Calculated properties

* BaCaC2O6 [P21/m]: MACE-MPA-0+D3(BJ) (machine-learned potential) V/N 13.5 Å³/atom [experimental value: volume = 13.32 Å³/atom (diffraction)]
* tetragonal RuNiCu4 [P4/mmm]: r2SCAN+rVV10 V/N 11.5 Å³/atom